Ni-Cu-Al compound NiCu3Al6 in P3m1, No. 156; r2SCAN meta-GGA (remark: metallic, and in good metals electrons carry most of the heat); ratio of bulk modulus to shear modulus 1.64; longitudinal elastic wave velocity (vl) 6.89 km/s; vt 4.00 km/s; average speed of sound 4.44 km/s; TD 545 K; amorphous limit of the lattice thermal conductivity 1.4 W/m-K
hafnium nickel palladium arsenide (Hf3Ni3PdAs4) in Pm, No. 6; r2SCAN meta-GGA (remark: metallic, and in good metals electrons carry most of the heat); ratio of bulk modulus to shear modulus 2.18; longitudinal elastic wave velocity (vl) 4.75 km/s; vt 2.53 km/s; average speed of sound 2.83 km/s; TD 332 K; amorphous limit of the lattice thermal conductivity 0.85 W/m-K
magnesium tin oxide (Mg2Sn3O8) in C2/m, No. 12; r2SCAN meta-GGA; ratio of bulk modulus to shear modulus 2.32; longitudinal elastic wave velocity (vl) 6.07 km/s; vt 3.18 km/s; average speed of sound 3.55 km/s; TD 457 K; amorphous limit of the lattice thermal conductivity 1.3 W/m-K
C22H24O16Pr2 in P-1; r2SCAN+rVV10; ratio of bulk modulus to shear modulus 2.67; longitudinal elastic wave velocity (vl) 3.89 km/s; vt 1.94 km/s; average speed of sound 2.18 km/s; TD 300 K; amorphous limit of the lattice thermal conductivity 0.92 W/m-K
Ni-Cu compound Ni3Cu in Imm2, No. 44; r2SCAN meta-GGA (remark: metallic, and in good metals electrons carry most of the heat); ratio of bulk modulus to shear modulus 2.60; longitudinal elastic wave velocity (vl) 5.76 km/s; vt 2.90 km/s; average speed of sound 3.26 km/s; TD 440 K; amorphous limit of the lattice thermal conductivity 1.3 W/m-K
Fe-Pd-Zn compound Fe2Pd8Zn in C2/m, No. 12; r2SCAN meta-GGA (remark: metallic, and in good metals electrons carry most of the heat); ratio of bulk modulus to shear modulus 3.19; longitudinal elastic wave velocity (vl) 4.78 km/s; vt 2.25 km/s; average speed of sound 2.53 km/s; TD 309 K; amorphous limit of the lattice thermal conductivity 0.87 W/m-K
strontium orthostannate (Sr2SnO4) in P4_2/ncm, No. 138; r2SCAN meta-GGA; ratio of bulk modulus to shear modulus 2.16; longitudinal elastic wave velocity (vl) 5.90 km/s; vt 3.15 km/s; average speed of sound 3.52 km/s; TD 427 K; amorphous limit of the lattice thermal conductivity 1.1 W/m-K
calcium platinum silicide (Ca3Pt6Si2) in Im-3m, No. 229; r2SCAN meta-GGA; ratio of bulk modulus to shear modulus 2.10; longitudinal elastic wave velocity (vl) 4.49 km/s; vt 2.42 km/s; average speed of sound 2.70 km/s; TD 303 K; amorphous limit of the lattice thermal conductivity 0.74 W/m-K
β-MgAgSb in P4/nmm; r2SCAN meta-GGA (remark: metallic, and in good metals electrons carry most of the heat); ratio of bulk modulus to shear modulus 3.46; longitudinal elastic wave velocity (vl) 3.67 km/s; vt 1.68 km/s; average speed of sound 1.89 km/s; TD 200 K; amorphous limit of the lattice thermal conductivity 0.50 W/m-K; vs expt.: MgAgSb (I-4c2): longitudinal speed of sound 3.36 km/s, transverse speed of sound 1.715 km/s
Ni-Pt-Ga compound NiPtGa4 in P4/mmm, No. 123; r2SCAN meta-GGA (remark: metallic, and in good metals electrons carry most of the heat); ratio of bulk modulus to shear modulus 3.67; longitudinal elastic wave velocity (vl) 4.37 km/s; vt 1.95 km/s; average speed of sound 2.20 km/s; TD 260 K; amorphous limit of the lattice thermal conductivity 0.72 W/m-K
ordered ZnTe0.125Se0.875 in F-43m, No. 216; r2SCAN meta-GGA; ratio of bulk modulus to shear modulus 2.14; longitudinal elastic wave velocity (vl) 4.37 km/s; vt 2.34 km/s; average speed of sound 2.62 km/s; TD 272 K; amorphous limit of the lattice thermal conductivity 0.61 W/m-K
C32H26Mn2N4O10 in P-1, No. 2; r2SCAN+rVV10; ratio of bulk modulus to shear modulus 3.50; longitudinal elastic wave velocity (vl) 3.97 km/s; vt 1.81 km/s; average speed of sound 2.04 km/s; TD 288 K; amorphous limit of the lattice thermal conductivity 0.95 W/m-K
ordered BaMgGe0.5Si0.5 in P-6m2, No. 187; r2SCAN meta-GGA; ratio of bulk modulus to shear modulus 1.27; longitudinal elastic wave velocity (vl) 4.43 km/s; vt 2.75 km/s; average speed of sound 3.03 km/s; TD 288 K; amorphous limit of the lattice thermal conductivity 0.56 W/m-K
La-Co-Ga compound La5Co2Ga in I4/mcm, No. 140; r2SCAN meta-GGA (remark: metallic, and in good metals electrons carry most of the heat); ratio of bulk modulus to shear modulus 3.88; longitudinal elastic wave velocity (vl) 2.86 km/s; vt 1.25 km/s; average speed of sound 1.41 km/s; TD 141 K; amorphous limit of the lattice thermal conductivity 0.33 W/m-K
Gd-Pd-Pb compound Gd2Pd2Pb in P4/mbm, No. 127; r2SCAN meta-GGA (remark: metallic, and in good metals electrons carry most of the heat); ratio of bulk modulus to shear modulus 2.71; longitudinal elastic wave velocity (vl) 3.50 km/s; vt 1.74 km/s; average speed of sound 1.96 km/s; TD 205 K; amorphous limit of the lattice thermal conductivity 0.48 W/m-K
CsCuAlF6 in Pnma; r2SCAN meta-GGA; ratio of bulk modulus to shear modulus 3.43; longitudinal elastic wave velocity (vl) 4.03 km/s; vt 1.85 km/s; average speed of sound 2.08 km/s; TD 257 K; amorphous limit of the lattice thermal conductivity 0.74 W/m-K
Fe2TiO4 in C2/c; r2SCAN+U; ratio of bulk modulus to shear modulus 3.32; longitudinal elastic wave velocity (vl) 6.96 km/s; vt 3.23 km/s; average speed of sound 3.63 km/s; TD 483 K; amorphous limit of the lattice thermal conductivity 1.5 W/m-K; vs expt.: Fe2TiO4 (spinel, Fd-3m): longitudinal speed of sound 5.68 km/s (polycrystal), transverse speed of sound 2.33 km/s (polycrystal)
yttrium silicide (Y5Si4) in P2_1/c, No. 14; r2SCAN meta-GGA; ratio of bulk modulus to shear modulus 1.72; longitudinal elastic wave velocity (vl) 5.55 km/s; vt 3.17 km/s; average speed of sound 3.53 km/s; TD 367 K; amorphous limit of the lattice thermal conductivity 0.81 W/m-K
Hf-Al compound Hf3Al2 in P4_2/mnm, No. 136; r2SCAN meta-GGA (remark: metallic, and in good metals electrons carry most of the heat); ratio of bulk modulus to shear modulus 1.62; longitudinal elastic wave velocity (vl) 4.72 km/s; vt 2.75 km/s; average speed of sound 3.05 km/s; TD 337 K; amorphous limit of the lattice thermal conductivity 0.78 W/m-K
ordered Ba1.5Sr0.5NF in Cm, No. 8; r2SCAN meta-GGA; ratio of bulk modulus to shear modulus 2.21; longitudinal elastic wave velocity (vl) 3.95 km/s; vt 2.10 km/s; average speed of sound 2.34 km/s; TD 249 K; amorphous limit of the lattice thermal conductivity 0.58 W/m-K
PbZn4SiTeO10 in Pnma, No. 62; r2SCAN meta-GGA; ratio of bulk modulus to shear modulus 2.23; longitudinal elastic wave velocity (vl) 5.49 km/s; vt 2.91 km/s; average speed of sound 3.25 km/s; TD 418 K; amorphous limit of the lattice thermal conductivity 1.2 W/m-K
Sr-Zn-Al-Sn compound Sr2Zn3AlSn4 in P-4m2, No. 115; r2SCAN meta-GGA (remark: metallic, and in good metals electrons carry most of the heat); ratio of bulk modulus to shear modulus 2.45; longitudinal elastic wave velocity (vl) 3.74 km/s; vt 1.92 km/s; average speed of sound 2.15 km/s; TD 220 K; amorphous limit of the lattice thermal conductivity 0.50 W/m-K
yttrium manganese telluride (YMnTe3) in P2_1/m, No. 11; r2SCAN+rVV10 (remark: metallic, and in good metals electrons carry most of the heat); ratio of bulk modulus to shear modulus 2.15; longitudinal elastic wave velocity (vl) 3.68 km/s; vt 1.97 km/s; average speed of sound 2.20 km/s; TD 216 K; amorphous limit of the lattice thermal conductivity 0.46 W/m-K
IrAsSe in P2_13, No. 198; r2SCAN meta-GGA; ratio of bulk modulus to shear modulus 1.51; longitudinal elastic wave velocity (vl) 5.41 km/s; vt 3.20 km/s; average speed of sound 3.55 km/s; TD 405 K; amorphous limit of the lattice thermal conductivity 0.97 W/m-K
Ca-Pd-Zn compound Ca3Pd2Zn7 in R-3m, No. 166; r2SCAN meta-GGA (remark: metallic, and in good metals electrons carry most of the heat); ratio of bulk modulus to shear modulus 2.47; longitudinal elastic wave velocity (vl) 4.20 km/s; vt 2.15 km/s; average speed of sound 2.41 km/s; TD 272 K; amorphous limit of the lattice thermal conductivity 0.68 W/m-K
PtAgZn4 in C2/m; r2SCAN meta-GGA (remark: metallic, and in good metals electrons carry most of the heat); ratio of bulk modulus to shear modulus 3.50; longitudinal elastic wave velocity (vl) 4.01 km/s; vt 1.83 km/s; average speed of sound 2.06 km/s; TD 251 K; amorphous limit of the lattice thermal conductivity 0.72 W/m-K
Sr-Sc-Cu compound SrSc4Cu5 in P4/mmm, No. 123; r2SCAN meta-GGA (remark: metallic, and in good metals electrons carry most of the heat); ratio of bulk modulus to shear modulus 2.17; longitudinal elastic wave velocity (vl) 4.86 km/s; vt 2.59 km/s; average speed of sound 2.90 km/s; TD 327 K; amorphous limit of the lattice thermal conductivity 0.80 W/m-K
Bi6ZrO8(PO4)2 in C2; r2SCAN meta-GGA; ratio of bulk modulus to shear modulus 2.42; longitudinal elastic wave velocity (vl) 3.53 km/s; vt 1.82 km/s; average speed of sound 2.04 km/s; TD 251 K; amorphous limit of the lattice thermal conductivity 0.68 W/m-K
silver indium fluoride (AgIn2F7) in R-3m, No. 166; r2SCAN meta-GGA; ratio of bulk modulus to shear modulus 4.02; longitudinal elastic wave velocity (vl) 4.57 km/s; vt 1.98 km/s; average speed of sound 2.23 km/s; TD 281 K; amorphous limit of the lattice thermal conductivity 0.85 W/m-K
ordered Bi2Te1.5Se1.5 in R3m, No. 160; r2SCAN+rVV10; ratio of bulk modulus to shear modulus 1.63; longitudinal elastic wave velocity (vl) 2.75 km/s; vt 1.59 km/s; average speed of sound 1.77 km/s; TD 166 K; amorphous limit of the lattice thermal conductivity 0.33 W/m-K
MnTiO4 in P21/c; r2SCAN+U; ratio of bulk modulus to shear modulus 1.91; longitudinal elastic wave velocity (vl) 9.25 km/s; vt 5.14 km/s; average speed of sound 5.72 km/s; TD 794 K; amorphous limit of the lattice thermal conductivity 2.4 W/m-K
barium aluminum selenide (BaAl2Se4) in P4/nbm, No. 125; r2SCAN+rVV10; ratio of bulk modulus to shear modulus 1.70; longitudinal elastic wave velocity (vl) 3.75 km/s; vt 2.15 km/s; average speed of sound 2.39 km/s; TD 233 K; amorphous limit of the lattice thermal conductivity 0.48 W/m-K